Compound, Symmetry, Case, experiment, Functional, Remark, Result
Ga₃NP₂, I4̄m2, "(001) biaxial strain, ε = +0.75%", -, GGA-PBEsol, -, ΔE vs. the undeformed cell 0.623 meV/atom
CuSrP, P6₃/mmc, -, -, PW91, doubtful: it includes the strain energy of another functional's geometry, enthalpy of formation -0.85 eV atom⁻¹
Ti₂CIn MAX phase, -, -, -, GGA-PBE, -, volume per atom 15.2 Å³ per atom
FeSi-type AlPt, -, under an applied pressure of 2.5 GPa, -, PET-OMAD-S (machine-learned potential), -, Hill-averaged shear modulus GH 74.97 GPa; VRH-averaged elastic modulus E 199.4 GPa; elastic tensor component C11 305.1 GPa; elastic tensor component C12 141.0 GPa; elastic tensor component C44 70.59 GPa; Poisson's ratio from the Hill-averaged bulk and shear moduli 0.330
face-centered cubic Tc, -, -, "Tc (hcp, P63/mmc): bulk modulus = 281 GPa (polycrystal, 298 K)", r²SCAN, -, K0 318 GPa
B1 CaS, -, under an applied pressure of 4 GPa, "CaS (Fm-3m) at ambient pressure: highest zone-centre phonon = 229 cm⁻¹ (single crystal, infrared reflection)", GGA-PBEsol, without LO-TO splitting, ω_max(Γ) 260 1/cm
Nb₂HfN₃, I4/mmm, -, -, GGA-PBEsol, -, K0 302 GPa
Sn₂AgPd, P3̄m1, -, -, PET-OMat-S (machine-learned potential), -, lowest zone-center optical phonon frequency (negative if imaginary) 72.49 1/cm
MgO, Fm3̄m, "under biaxial strain of -1.5% in the (001) plane, other dimensions fixed", unstrained MgO (Fm-3m): band gap = 7.8 eV (direct), GW (G₀W₀@PBE), -, calculated band gap Eg 7.50 eV
cubic Li₃Sb, -, "under uniaxial strain of +1.6% in the [110] direction, other dimensions fixed", "Li3Sb (Fm-3m): smallest direct gap = 3.1 eV (film, optical)", HSE06@PBE, -, calculated lowest direct bandgap 3.014 eV
Zn₂CaAs₂, P3̄m1, under an applied pressure of 4 GPa, -, GGA-PBEsol, without LO-TO splitting, ω_max(Γ) 230 1/cm
Ga₂ScYN₄, P4mm, -, -, PET-OMat-S (machine-learned potential), without LO-TO splitting, ω_max(Γ) 734 1/cm
rutile SnO2, P42/mnm, -1% biaxial strain in the (001) plane, unstrained SnO2 (P42/mnm): volume = 11.97 Å³/atom (diffraction), GGA-PBEsol, -, volume per atom 12.0 Å³ per atom
Al₂PN, P4̄m2, -, -, LAK, doubtful: it includes the strain energy of another functional's geometry, formation energy referenced to the F4̄3m phases of AlP and AlN 331.4 meV/atom
CuRh₃, P6̄m2, -, -, GGA-PBE, -, enthalpy of formation 0.07 eV atom⁻¹
D022-Ga₃Ti, I4/mmm, -, -, GGA-PBE, -, electronic DOS in a window of about ±0.2 eV centered on the Fermi energy 0.377 states/eV per atom; mean magnitude of the group velocity on the Fermi surface 5.371 10⁵ m/s
hexagonal close-packed Re, -, "(0001) biaxial strain, ε = -1.2%", -, AM05, doubtful, mean magnitude of the group velocity on the Fermi surface 5.608 10⁵ m/s
PdLi₂H₂, I4/mmm, -, -, AM05, -, electronic DOS in a window of about ±0.2 eV centered on the Fermi energy 0.093 states/eV per atom
ordered Sc₀.₅Ga₀.₅N, R3̄m, "(0001) biaxial strain, ε = -1%", -, GGA-PBEsol, -, ε⊥ (normal to the (0001) plane) 0.485 %
matlockite-type BaFI, P4/nmm, -, -, PET-OMAD-S (machine-learned potential), without LO-TO splitting, ω_max(Γ) 234 1/cm
body-centered cubic Nb, -, -, -, GGA-PBEsol, doubtful, electronic DOS in a window of about ±0.4 eV centered on the Fermi energy 1.350 states/eV per atom
TiSiC2, P-4m2, "-2.4% biaxial strain in the (110) plane, other dimensions held", -, GGA-PBEsol, -, ΔE vs. the undeformed cell 18.17 meV/atom; mean in-plane stress (negative in compression) -10.70 GPa
ordered HgTe₀.₂₅S₀.₇₅, P4̄3m, -, -, PET-OMAD-S (machine-learned potential), -, Hill-averaged shear modulus GH 13.99 GPa; VRH-averaged elastic modulus E 38.53 GPa; Γ-point frequency of the computational cell's topmost phonon branch 246.8 1/cm; formation energy referenced to the F4̄3m phases of HgTe and HgS 22.64 meV/atom; Poisson's ratio from the Hill-averaged bulk and shear moduli 0.377; longitudinal sound velocity vl (polycrystalline) 3.028 km s⁻¹
NaCl-type SrO, -, -, "electron mass = 0.77 m_e (polaron, Hall mobility)", DFT-LDA, -, electron band mass 0.50 m0
BP, P6₃/mmc, -, -, GGA-PBEsol, -, electronic DOS in a window of about ±0.2 eV centered on the Fermi energy 0.268 states/eV per atom; mean magnitude of the group velocity on the Fermi surface 10.48 10⁵ m/s; energy difference ΔE with respect to the zincblende phase 1116 meV/atom
BAl₂As₂Sb, I4̄m2, -, -, PBE0@PBE, -, calculated lowest direct bandgap 1.692 eV
MgZnSe2, P3m1, -1% biaxial strain in the (0001) plane, -, revTPSS, -, hole eff. mass (directional harmonic avg.) 0.370 m0; ΔE vs. the undeformed cell 2.371 meV/atom; mean in-plane stress (negative in compression) -0.982 GPa
CdSr, Pm3̄m, -, -, r²SCAN, -, "electronic DOS in a window of about ±0.2 eV centered on the Fermi energy 0.710 states/eV per atom; mean magnitude of the group velocity on the Fermi surface 6.140 10⁵ m/s; intraband plasma frequency ωp (isotropic average) 5.193 eV; bulk resistivity × MFP, directional mean 13.81 10⁻¹⁶ Ω m²"
B2 MgAg, Pm-3m, on the lattice of MgHg, -, r²SCAN, -, electronic DOS in a window of about ±0.2 eV centered on the Fermi energy 0.285 states/eV per atom; mean magnitude of the group velocity on the Fermi surface 13.05 10⁵ m/s
SrCP₂, R3̄m, -, -, rev-vdW-DF2, -, hole eff. mass (directional harmonic avg.) 0.250 m0; elastic tensor component C11 32.39 GPa; elastic tensor component C12 24.69 GPa; elastic tensor component C13 24.75 GPa; elastic tensor component C33 58.13 GPa
InB₃P₄, P4̄3m, -, -, GGA-PBEsol, -, volume per atom 14.6 Å³ per atom
Al₃NiCoRu, P4mm, -, -, PET-OMAD-S (machine-learned potential), without LO-TO splitting, ω_max(Γ) 381 1/cm